Computed values

We ran GFN1-xTB (tight binding) on 2H-Si0.5Ge0.5 (strained +3.6% in shear between [11-20] and [0001]) (remark: without LO-TO splitting) and found that its top zone-centre optical mode is 334 cm⁻¹. Experimentally, Si0.5Ge0.5 (diamond-type random alloy, Fd-3m) has a highest zone-centre phonon of 490 cm⁻¹ (film, 300 K, Raman scattering).
When ZnAlSiN3 in P2_1 is calculated with HSE (remark: without LO-TO splitting), the top zone-centre optical mode is 917 cm⁻¹.
When Ti4RuCu3 in P4mm is calculated with MACE-MPA-0 (machine-learned potential) (remark: without LO-TO splitting), the top zone-centre optical mode is 273 cm⁻¹.
When Al3N2Sb in P3m1 (in the Al3N2As lattice) is calculated with PET-OMAD-S (machine-learned potential) (remark: without LO-TO splitting), the top zone-centre optical mode is 765 cm⁻¹.
We ran MACE-MPA-0 (machine-learned potential) on Ba3SrTaNbSe9 in P3m1 (remark: without LO-TO splitting) and found that its top zone-centre optical mode is 252 cm⁻¹.
When RbKH2I4 in I222 is calculated with HISS (remark: without LO-TO splitting), the top zone-centre optical mode is 666 cm⁻¹.
We ran r²SCAN on Sc2HfN2 in Immm (remark: without LO-TO splitting) and found that its top zone-centre optical mode is 544 cm⁻¹.
We ran GGA-PBEsol on SrCa5P3At3 in Cm (pressure: 1.5 GPa) (remark: without LO-TO splitting) and found that its top zone-centre optical mode is 278 cm⁻¹.
We ran r²SCAN+D3(BJ) on BiAs3S2Te4 in R3m (in the BiSb3S2Te4 lattice) (remark: without LO-TO splitting) and found that its top zone-centre optical mode is 224 cm⁻¹.
We ran GGA-PBEsol on TiNiCuAl in F-43m (remark: without LO-TO splitting) and found that its top zone-centre optical mode is 313 cm⁻¹.
We ran LDA+SOC on FrBiN2 in Fd-3m (in the FrNbN2 lattice) (remark: without LO-TO splitting) and found that its top zone-centre optical mode is 1171 cm⁻¹.
We ran GGA-PBEsol on TiNbVBi in I4/mmm ((100) biaxial strain, ε = +1%) (remark: without LO-TO splitting) and found that its top zone-centre optical mode is 246 cm⁻¹.
When Ta2W in I4/mmm is calculated with HSE (remark: without LO-TO splitting), the top zone-centre optical mode is 174 cm⁻¹.
When Ba2SrSO6 in Fm-3m (pressure: 1.5 GPa) is calculated with GGA-PBEsol (remark: without LO-TO splitting), the top zone-centre optical mode is 754 cm⁻¹.
When Na2PbGeSe4 in Cm ((010) biaxial strain, ε = +1.5%) is calculated with SevenNet-l3i5 (machine-learned potential) (remark: without LO-TO splitting), the top zone-centre optical mode is 255 cm⁻¹.
When Ta2WTi in Fm-3m (in the Ta2WCu lattice) is calculated with vdW-DF-cx (remark: without LO-TO splitting), the top zone-centre optical mode is 256 cm⁻¹.